Calculated properties

crystal; symmetry; method; remark; result; measured
TmBO3; Ama2, #40; DFT (r2SCAN); -; formation energy -3.3 eV per atom; -
Re2Hf9U3; P6_3/mmc, #194; DFT (r2SCAN); the magnetic order is undecided; "largest atomic moment 1.29 μB; magnetisation 0.22 T; size of the spin polarisation at Fermi level 16 %"; -
GaBaGe5; Cm, #8; DFT (r2SCAN); -; net magnetic moment 0.0 μB per atom; -
AlNaF4; Cmcm, #63; DFT (r2SCAN); -; theoretical least direct gap 7.74 eV; -
ThAsS; P4/nmm; DFT (r2SCAN); -; theoretical band gap 0.0 eV; -
Ta6K4O17; Amm2, #38; DFT (r2SCAN); -; "density 7.13 g/cm³; energy above competing phases 32 meV/atom; cohesive energy 6.64 eV/atom"; -
VInCu2Ba4O10; Fmm2, #42; a study of an altermagnet's splitting in HSE06 (with r2SCAN's k-mesh correction); from a coarse k-mesh; mean altermagnetic splitting in HSE06 0.039 eV; -
Na2PtO2; Immm; DFT (PBE); -; volume 14 Å³ per atom; volume 13.71 Å³/atom (diffraction)